| compound | symmetry | system | functional | remark | result | experimental value |
|---|---|---|---|---|---|---|
| Al5As2BiGa4Sb6 | P1 | (32-3) facet | r2SCAN | - | surface energy 0.61 J/m2 | - |
| BaTe3 | P-421m | - | r2SCANh | - | calculated band gap 1.61 eV | - |
| stannite Cu2SiTe4Zn | I-42m | temperature: 300 | r2SCAN | - | lattice thermal conductivity along c at 300 K by the Boltzmann equation in r2SCAN 7.34 W/(m K) | - |
| Zn(C2H3O2)2·2H2O | C2/c | - | r2SCAN+rVV10 | - | calculated band gap 5.58 eV | - |
| rutile CrO2 | P42/mnm | j: 0.2, double counting: following, bands: r2scan, kelvin: 600 | r2SCAN+DMFT at 600 K with J = 0.2 eV | - | resistivity's change with a tenth of the assumed scattering rate 23 %; paramagnet's power factor at 600 K by DMFT 0.7 μW/(cm K²); paramagnet's electronic thermal conductivity at 600 K by DMFT 5.2 W/(m K) | - |
| Ca7Li2S14Si4Sr4 | P-3m1 | - | r2SCAN+rVV10 | - | calculated Kane energy of the transition across the least direct gap 1.59 eV | - |
| orthorhombic N2SiZn | - | - | r2SCAN | - | lattice thermal conductivity in its best direction at 300 K by the Boltzmann equation in r2SCAN 60.26 W/(m K); rise in the lattice thermal conductivity in r2SCAN at 300 K with one isotope of each element 3.4 % | - |
| GaO12SbScTaTi2 | Cm | (110) facet | r2SCAN | - | surface energy 1.14 J/m2 | - |
| Y2TeS2 | P-3m1 | carriers: holes | full matrix elements in PBEsol, on HSE06's bands | - | hole mobility from full matrix elements 56 cm²/(V s) | - |
| AgAlBeMgTe4 | I-4 | - | HSE06 | - | volume 29.1 Å³/atom | - |
| BiO3Tm | C2/c | - | HSE06 | 4f levels left out | calculated band gap 4.25 eV | - |
| GaNTi2 MAX phase | - | - | r2SCAN | - | logarithmic mean energy of the phonons that couple in r2SCAN 28.4 meV; product of λ and the phonons' mean square energy in r2SCAN 411 meV² | - |
| Cl3GeRb | Pnma | - | r2SCAN | - | volume 27.8 Å³/atom | Cl3GeRb (P21/m): volume = 30.86 Å³/atom (diffraction) |
| Gd2GeO5 | P21/c | - | Boltzmann equation in r2SCAN | without scattering by spins | ratio of the lattice thermal conductivity in r2SCAN at 300 K in the best direction to that in the worst 1.7; lattice thermal conductivity in r2SCAN at 300 K in the worst direction 1.46 W/(m K); mean lattice thermal conductivity at 300 K by the Boltzmann equation in r2SCAN 2.14 W/(m K) | - |
| Ni4W | I4/m | - | phonons alone in r2SCAN, at 300 K | - | mean free path of electrons at 300 K in r2SCAN 5.2 nm | - |
| BaNa2O8W2 | R-3 | (01-15) facet | r2SCAN | - | surface energy 0.29 J/m2 | - |